## CrRbF$_{6}$ (space group R-3)
r2SCAN+U results
volume: 14.9 Å³ per atom

## Pb$_{2}$Pt$_{2}$Ba (space group P2$_{1}$/m)
DFT-r2SCAN results
volume: 26.1 Å³ per atom

## SrCaO$_{4}$ (space group P4/mmm)
DFT-r2SCAN results
volume: 13.0 Å³ per atom

## CrTiC$_{2}$ (space group R-3m)
DFT-r2SCAN results
volume: 9.4 Å³ per atom

## Zn$_{2}$SiTe$_{4}$ (space group I-4)
r2SCAN+rVV10 results
volume: 29.1 Å³ per atom

## rock-salt MgSe (space group Fm-3m), non-spin-polarized
r2SCAN+rVV10 results
volume: 20.3 Å³ per atom

## V$_{2}$Mn$_{3}$O$_{8}$ (space group Cmce)
r2SCAN+U results
volume: 11.9 Å³ per atom
experimental value: volume = 11.99 Å³/atom (diffraction)

## Zn$_{2}$Ti$_{3}$O (space group P4$_{1}$32)
DFT-r2SCAN results
volume: 13.2 Å³ per atom

## PtSe (space group P4$_{2}$/mmc)
DFT-HSE06 results
volume: 21.6 Å³ per atom

## SrGeB$_{2}$O$_{6}$ (space group R-3)
DFT-r2SCAN results
volume: 10.8 Å³ per atom

## CoZrGe (space group Pnma)
r2SCAN+rVV10 results
volume: 15.5 Å³ per atom

## PdNbTi$_{2}$ (space group P4/mmm)
DFT-r2SCAN results
volume: 16.4 Å³ per atom

## C15 Ru$_{2}$Th, non-spin-polarized
DFT-r2SCAN results
volume: 18.5 Å³ per atom
experimental value: Ru2Th (Fd-3m): volume = 18.67 Å³/atom (diffraction)

## zinc-blende CdS (space group F-43m)
r2SCAN+rVV10 results
volume: 25.0 Å³ per atom
experimental value: volume = 24.81 Å³/atom (diffraction)

## Ba3Al3N5 (space group P-1)
DFT-r2SCAN results
volume: 16.2 Å³ per atom

## Co$_{2}$Na$_{4}$K$_{2}$O$_{5}$ (space group P4$_{2}$/mnm)
r2SCAN+rVV10 results
volume: 15.3 Å³ per atom
experimental value: volume = 15.95 Å³/atom (diffraction)